Ge15Si [P3m1, No. 156], -1.2% (0001) biaxial strain / PET-OMAD-S (machine-learned potential) / volume: 22 Å³ per atom
tetragonal BaTiO3 [P4mm] / r2SCAN+SOC / volume: 13 Å³ per atom [observed: volume 12.81 Å³/atom (298 K, diffraction)]
Sn8AuPd [C222, No. 21], +0.75% (001) biaxial strain / PET-OMat-S (machine-learned potential) / volume: 26 Å³ per atom
Nb2CP [P3m1, No. 156] / PBE / volume: 17 Å³ per atom
Ni3PtCo3Fe [P-4m2, No. 115] / PBEsol / volume: 11 Å³ per atom
double perovskite NbYBa2O6, +1.5% (001) biaxial strain / PET-MAD-S 1.6 (machine-learned potential) / volume: 15 Å³ per atom [observed: unstrained NbYBa2O6 (Fm-3m): volume 14.99 Å³/atom (diffraction)]
TiNbS4 [P-6m2, No. 187] / rev-vdW-DF2 / volume: 19 Å³ per atom
Pb3S2Se [I4/mmm], +1% biaxial strain in the (001) plane / PET-OMat-S (machine-learned potential) / volume: 29 Å³ per atom
β-Si3N4 [P63/m] / PBE / volume: 11 Å³ per atom [observed: volume 10.42 Å³/atom (diffraction)]
W5Mo3N8 [C2/m, No. 12] / TPSS / volume: 10 Å³ per atom
InGaP2 [P3m1] / vdW-DF / volume: 25 Å³ per atom
TiZrC2 [R-3m, No. 166] / PBEsol / volume: 11 Å³ per atom
Ge2SnSiN4 [I-4] / PBEsol / volume: 14 Å³ per atom
Ba4InNbO8 [C2/m], +2% biaxial strain in the (100) plane / MACE-MPA-0 (machine-learned potential) / volume: 18 Å³ per atom
SnTaSe4 [P2/m, No. 10] / LDA / volume: 24 Å³ per atom
TaWSe4 [P-3m1] / r2SCAN+D3(BJ) / volume: 21 Å³ per atom
ZrGeO4 [I41/a, No. 88] / rigid-ion Morse (force field) / volume: 11 Å³ per atom [observed: volume 10.41 Å³/atom (diffraction)]
InLiF4 [R-3m, No. 166], P = 2.5 GPa / PBE / volume: 12 Å³ per atom [observed: InLiF4 (Pbcn) at ambient pressure: volume 11.54 Å³/atom (diffraction)]
Sn3Ge3Si4 [Imm2], +1.5% uniaxial strain along [010] / PBE / volume: 26 Å³ per atom
ZnCdO2 [R3m, No. 160] / PBE / volume: 15 Å³ per atom
SnFCl [P4/nmm, No. 129] / SevenNet-l3i5 (machine-learned potential) / volume: 21 Å³ per atom [observed: SnFCl (Pnma): volume 22.59 Å³/atom (diffraction)]
ReZrS2Te2 [P-6m2, No. 187], P = 0.5 GPa / rev-vdW-DF2 / volume: 22 Å³ per atom
Zn3CdMg2O6 [Cm, No. 8] / MACE-MPA-0 (machine-learned potential) / volume: 13 Å³ per atom
AgRb5Te3 [P-62m, No. 189], P = 1 GPa / MACE-MPA-0 (machine-learned potential) / volume: 45 Å³ per atom